Simulation summary

ThAsS (P4/nmm), (001) surface by r2SCAN+rVV10 → workfunction 3.45 eV
B2 TiOs (Pm-3m), (110) surface by RPBE → adsorption energy of intact N2 (RPBE) -0.72 eV
InSe with 10% GaSe, doped with 10^16.65 cm⁻³ Cd, grown at 650 °C with anion share 0.75 by our DFT code (r2SCAN) (remark: in holes, at the solubility limit) → doping limit in cm⁻³ (log10) 17.86
TiNi3S5 (P-3m1) by PBE → mean atomic volume 17.4 Å³ per atom
Li2HfF6 (P-31m) by r2SCAN → mean atomic volume 10.9 Å³ per atom; vs measured: volume 11.06 Å³/atom (293 K, diffraction)
hydrogen-bonded SiHCl2OH···N≡C(C2H5) by B3LYP-D3(BJ) → elongation of the donor bond 1.50 pm
Os4PrB4 (P42/n) by r2SCAN (remark: 4f moments left out) → net magnetization 0.00 μ_B/atom
Cu3NaGe2O6 (C2/m) by r2SCAN → net magnetization 0.00 μ_B/atom
ZnTe, doped with 10^19.5 cm⁻³ P, grown at 1000 °C with anion share 1 by VASP (PBEsol) → log₁₀ of the valence-band hole concentration in cm⁻³ 19.69, common logarithm of the compensating charge per cubic centimetre 15.35, supersaturation (μ − μ_sat) -0.0445 eV
Sr-O defect in AlN by VASP (PBE+U) → defect level position above E_v 1.022 eV, log₁₀ C_p -8.84 cm³/s, PL emission energy 3.97 eV
TbNbC2 (R-3m) by r2SCAN → mean atomic volume 13.4 Å³ per atom
AgPtSrBa (Pmmn) by PBE → net magnetization 0.00 μ_B/atom
AlGdSi (P-6m2) by r2SCAN → mass per unit volume 5.75 g/cm3, decomposition energy (negative if stable) 14 meV/atom, cohesive energy 4.74 eV atom⁻¹, N(E_F) 0.17 per eV per atom
NbN-gated stack (high-k: 1.4 nm HfO2, IL: 0.8 nm SiO2) incorporating 1 C and 2 N (O plane), 3 Hf and 1 Y (contact plane) and 4 C (second plane) by our DFT code (r2SCAN) → gate-source threshold voltage -0.370 V, effective work function φ_eff 3.83 eV
FeAmC2 (Amm2) by r2SCAN → mean atomic volume 13.1 Å³ per atom
BaAcTe2 (R-3m) by r2SCAN → mean atomic volume 40.3 Å³ per atom
chalcopyrite CuGaS2 (I-42d) by an optimally tuned hybrid with spin-orbit coupling → calculated electronic band gap 2.32 eV; vs measured: band gap 2.49 eV (chalcopyrite, direct)
+2%-strained Cu(100) surface at 355 K under an incident Cu flux of 0.1 ML/s by PBE → total barrier for downward step crossing 0.601 eV
YNiSb (F-43m) by r2SCAN → calculated minimum direct band gap 1.30 eV, calculated band gap including spin-orbit coupling 0.36 eV
Ru2EuC2 (Fddd) by r2SCAN → mass per unit volume 9.10 g/cm3, decomposition energy (negative if stable) -2 meV/atom, cohesive energy 6.14 eV atom⁻¹, N(E_F) 0.36 per eV per atom
Sc3Si5 on Si, 1/3 In in plane 1, doped to 3 × 10²⁰ cm⁻³ by PBEsol interface lineup with HSE06 bulk band edges including spin-orbit coupling → electron barrier height 0.568 eV
PbSnGe2S4 (Pm) by rev-vdW-DF2 → mean atomic volume 23.4 Å³ per atom
rock-salt InSe (Fm-3m), (111) surface by PBE → E_surf 0.11 J m-2
SrO2 (I4/mmm), compare: structure by LDA → volume in the local-density approximation 13.01 Å³ per atom, LDA formation energy -2.256 eV atom⁻¹; vs measured: volume 13.76 Å³/atom (diffraction), formation enthalpy -633.6 kJ/mol (298 K, Kubaschewski thermochemical tables)